HSE06 predicts that CaPdAgSi₂ (I4̄m2, No. 119) has a computed band-gap energy of 0.00 eV.

HSEsol+SOC gives NbPdSi (Pnma, No. 62) (biaxially strained by +2.4% in the (010) plane, cell otherwise fixed) a computed band-gap energy of 0.00 eV.

HSE06 predicts that ZnInGaSe₃Te (P1, No. 1) (+2.4% axial strain in the [100] direction) has a computed band-gap energy of 1.94 eV.

PBEsol predicts that CuGe (P2₁3, No. 198) has a computed band-gap energy of 0.00 eV.

WC gives Pb₂CdSnTe₄ (P2/m, No. 10) a computed band-gap energy of 0.00 eV.

DD-r2SCANH predicts that YGaCl₆ (R3̄, No. 148) (constrained to the BiGaCl₆ lattice) has a computed band-gap energy of 5.56 eV.

HSE06 gives EuAgTeF (P4/nmm) a computed band-gap energy of 1.92 eV.

SCAN+rVV10 predicts that ZrTa₂SnSe₈ (P2/m, No. 10) (+2% axial strain in the [010] direction) has a computed band-gap energy of 0.00 eV.

Hartree-Fock gives CaPO₃ (R3̄, No. 148) a computed band-gap energy of 9.63 eV.

HSE06 predicts that VRu₃ (Pm3̄m, No. 221) has a computed band-gap energy of 0.00 eV.

HSE06 predicts that AgCuZnSiSe₄ (I4̄, No. 82) has a computed band-gap energy of 1.47 eV.

HSE06 gives Lu2SSe2 (C2) a computed band-gap energy of 2.11 eV.

HSE03 gives TaSnTeS₂Se (Cm, No. 8) a computed band-gap energy of 0.00 eV.

HSE06 predicts that CuPtNi2Al2 (Amm2) (-1.6% uniaxial strain along [001]) has a computed band-gap energy of 0.00 eV.

HSE06 predicts that Tl4SiC4 (P63mc) has a computed band-gap energy of 0.00 eV.

HSE06 gives PbSnTe₂ (Pmmm, No. 47) a computed band-gap energy of 0.52 eV.

PBEsol predicts that Y₄GaAlN₆ (C2/m, No. 12) has a computed band-gap energy of 0.76 eV.

HSE06 predicts that BaNiPb₂ (Cmcm, No. 63) (+0.5% axial strain in the [100] direction) has a computed band-gap energy of 0.00 eV.

Hartree-Fock predicts that K₄Te₃Se (Pm, No. 6) has a computed band-gap energy of 7.03 eV.

HSE12 predicts that 1T-HfS₂ (P3̄m1, No. 164) (+2% axial strain along [0001] at fixed cross-section) has a computed band-gap energy of 2.25 eV. In the lab, unstrained HfS2 (P-3m1) shows a band gap of 1.7 eV.

HSE06 gives Ta₃Ti₂W₃ (Immm, No. 71) (-0.8% axial strain in the [001] direction) a computed band-gap energy of 0.00 eV.

LDA gives CsIBr (Cm) a computed band-gap energy of 1.49 eV.

r²SCAN gives MgAl₂SnO₆ (P3̄m1, No. 164) a computed band-gap energy of 0.69 eV.

HSE06+D3(BJ) predicts that Hf₂TaSe₄Te₂ (C2/m, No. 12) (under +2.25% shear between [010] and [001]) has a computed band-gap energy of 0.00 eV.

DD-r2SCANH gives RbAuS₂ (Cmcm, No. 63) a computed band-gap energy of 2.74 eV.

DD-PBE0 gives Cl (Cmce, No. 64) (under 3 GPa) a computed band-gap energy of 4.84 eV.

r2SCAN+SOC gives BaSrHfS₄ (Cmmm, No. 65) (biaxial ε_∥ = -0.5%, (001) plane) a computed band-gap energy of 1.02 eV.

LDA predicts that V4SeTe7 (P3m1) (on the lattice of Mo4SeTe7) has a computed band-gap energy of 0.00 eV.

HSE06 predicts that NiTa₂O₆ (Cmmm, No. 65) (remark: not the ground state) has a computed band-gap energy of 2.98 eV.

HSE06 predicts that Sc₃Sb₂Te (P6₃/mmc, No. 194) (+2% axial strain in the [11̄00] direction) has a computed band-gap energy of 0.00 eV.

HISS+SOC gives Ca2Pt2Ga (Immm) a computed band-gap energy of 0.00 eV.

HISS gives C2H4S2 (Pna21) a computed band-gap energy of 3.65 eV.